First-principles data

DFT (r2SCAN) gives a 2D sheet of HfSn3Te8 a work function φ of 5.5 eV.

DFT-PBEsol gives rock-salt CaSe a V/N of 25 Å³/atom.

DFT (r2SCAN) gives the (001) surface of Hf2Au (I4/mmm) (17.3 Å film) an average DOS within approximately ±0.2 eV of the Fermi level of 1.006 states/eV per atom.

LAK predicts that AlB3N3P(010) surface (Cm) (7.0 Å thick) (remark: doubtful: it includes the strain energy of another functional's geometry) has a surface energy γ of 1.1 J/m².

CHGNet 0.3.0 (machine-learned potential) gives CoNiF4 (Cmmm) (remark: without LO-TO splitting) a highest Γ-point phonon frequency of 393 1/cm.

PET-OMat-S+D3(BJ) (machine-learned potential) predicts that a Ba-on-K substitution in ordered K0.5Li0.5Ta0.5Nb0.5O3 (R3) (1/4 substitution) has a substitution energy E_sub of -1.9 eV.

DFT (LDA) gives O substituting for C (next to 2 Hf, 2 Nb and 2 Ta) in HfTaNb2C4 (Cmmm) (25% O) an average DOS within approximately ±0.4 eV of the Fermi level of 0.293 states/eV per atom.

DFT-PBE predicts that VWMoSi6(100) surface (Fmm2) (4.5 Å thick) has an average DOS within approximately ±0.2 eV of the Fermi level of 0.660 states/eV per atom.

In the lab, InN (wurtzite, P63mc) shows a bulk modulus of 144 GPa (X-ray diffraction). SevenNet-l3i5+D3(BJ) (machine-learned potential) predicts that InN (F-43m) has a bulk elastic modulus of 129 GPa.

PET-OMAD-S (machine-learned potential) predicts that Au3NbSeS3 (R3m) has a Voigt–Reuss–Hill shear modulus of 22.22 GPa, a VRH Young's modulus of 56.30 GPa and a highest Γ-point phonon frequency of the simulation cell of 378.0 1/cm.

DFT (LDA) predicts that TiNbO4(100) surface (Imm2) (3.9 Å thick) has a work function φ of 3.9 eV.

HSE06@PBE predicts that a 2D sheet of ordered InTe0.5Se0.5 (Cm) (2-layer slab) (remark: doubtful) has a VBM depth below vacuum of 5.5 eV.

Experiment gives LaSi2 (I41/amd) a density of 5.14 g/cm³ (X-ray). DFT (LDA) predicts that LaSi2 (Fddd) has a mass per unit volume of 5.219 g cm⁻³, a ⟨dNN⟩ of 2.600 Å and an avg. distance from La to its 12 NNs of 3.183 Å.

PET-OMat-S (machine-learned potential) gives Ga3Al2NP4 (R3m) a lowest zone-center optical phonon frequency (negative if imaginary) of 57.80 1/cm.

DFT-PBEsol gives ZrWO4 (Pc) (remark: doubtful: the cell and its end members may not have kept one structure) an energy relative to the composition-weighted average of ZrO2 and WO2 in their P21/c forms of 53.80 meV/atom.

LAK predicts that an As-on-O substitution (next to 5 Mg and 1 Zn) in ordered Mg0.8Zn0.2O (C2/m) (1/15 substitution) has a calculated largest gap near EF of 1.857 eV and a calculated occupied-unoccupied gap of 1.045 eV.

PET-OMat-S (machine-learned potential) gives Ga2B2Sb3P (Fmm2) a vL (polycrystal) of 4.883 km s⁻¹, a S-wave velocity of the polycrystalline material of 2.784 km s⁻¹ and a θD from the mean sound velocity of 331.2 K.

In the lab, NbN (phase not stated) shows a work function of 3.92 eV. optB88-vdW predicts that WC-type NbN(11-20) surface (10.2 Å thick) has a work function φ of 4.4 eV.

r2SCAN+rVV10 predicts that a neutral B vacancy (3-fold site) in B2CSe (R3m) (28-atom supercell, referenced to the pure elements) (remark: doubtful: it includes the strain energy of another functional's geometry) has a formation energy E_f of 2.9 eV.

SevenNet-l3i5+D3(BJ) (machine-learned potential) gives the (110) surface of rutile GeO2 (P42/mnm) (6.3 Å film) a surface energy γ of 1.0 J/m².

When Fe (Fm-3m) is measured, the volume is 11.58 Å³/atom (diffraction). DFT-PBEsol gives Fe (Fm-3m) (remark: doubtful) a V/N of 10 Å³/atom.

DFT-PBE predicts that ordered Sc0.6In0.4N(010) surface (Immm) (9.1 Å thick) has an EA of 2.7 eV.

DFT (r2SCAN) gives a P-on-Si substitution (site 1 of 3) in ordered Ge0.1Si0.9 (I-4) (1/27 substitution) a substitution energy E_sub of 0.3 eV.

DFT-PBEsol predicts that pyrite-type PtP2 has a calculated smallest direct gap of 1.556 eV.